First-principles data

Within PBE+D3(BJ), platinum(IV) sulfide (PtS2) (space group P-3m1, #164) is found to have a Hill-averaged shear modulus GH of 49.32 GPa, a VRH Young's modulus of 116.7 GPa, a second-order elastic constant C11 of 231.3 GPa, a second-order elastic constant C12 of 65.22 GPa, a second-order elastic constant C13 of 31.72 GPa and a second-order elastic constant C33 of 38.69 GPa. Within GGA-PBE, MnNiO2 (space group P2/m, #10) is found to have a total magnetic moment per atom of 0.0 Bohr magnetons per atom. B6P (space group R-3m) (at 6 GPa) was studied in GGA-PBE, where its frequency of the lowest Γ-point optical mode (negative values denote imaginary frequencies) equals 329.2 cm^-1. Pb2BiNbO6 (space group Pmm2, #25) was studied in GGA-PBE, where its average electron effective mass equals 0.56 m0. Ba3WO6 (space group R-3) (+1.6% biaxial strain in the (0001) plane) was studied in MS2, where its calculated minimum direct band gap equals 3.173 eV. Within GGA-PBEsol, SnSi2GeO8 (space group C2, #5) (+1.2% [010] uniaxial strain) is found to have a calculated minimum direct band gap of 3.410 eV. Within RPBE, Hf3NbN4 (space group R-3m) (-1% biaxial strain in the (0001) plane) is found to have an E_strain of 3.066 meV atom⁻¹ and a mean in-plane stress σ∥ (positive = tensile) of -4.191 GPa. TaNbCN (space group Cm, #8) was studied in r²SCAN, where its D(EF) equals 0.512 states/eV per atom and its average band velocity magnitude at EF equals 3.686 10⁵ m/s. cubic aluminium phosphide was studied in GGA-PBEsol (remark: without LO-TO splitting), where its top zone-centre optical mode equals 435 cm^-1. Experimentally, it has a zone-centre TO phonon of 54.6 meV (300 K). Within MACE-MPA-0 (machine-learned potential), TaNbN2 (space group Imm2, #44) is found to have a volume of 11 Å3/atom. Cs2NaAlF6 (space group Fm-3m, #225) was studied in LDA, where its Hill-averaged Poisson ratio equals 0.308, its vL (polycrystal) equals 4.236 km/s, its vt (polycrystal) equals 2.229 km/s and its θD^el equals 302.9 K. Within GGA-PBEsol, Ge3Si (space group P6_3mc, #186) (+1.5% shear deformation between [0001] and [1-100]) is found to have a frequency of the lowest Γ-point optical mode (negative values denote imaginary frequencies) of 49.69 cm^-1. SnWO5 (space group Pmn2_1, #31) (at 6 GPa) was studied in GGA-PBEsol, where its volume equals 14 Å3/atom. Ti3Ta2Nb2N7 (space group R3m) (at 6 GPa) was studied in PET-OMAD-S (machine-learned potential), where its volume equals 10 Å3/atom. iron sesquioxide (Fe2O3) (space group R-3c, #167) was studied in GGA-PBE, where its mean density of states in a window of roughly ±0.2 eV centred on EF equals 0.802 states/eV per atom, its electron spin polarization in an energy window around EF equals -97.97 % and its maximum site-projected spin moment equals 0.945 μB. When it is measured, the ordered moment is 4.22 μB (powder, for Fe, neutron diffraction). A 2D sheet of MnBiSbSe4 was studied in GGA-PBE, where its E_vac − E_CBM equals 4.7 eV.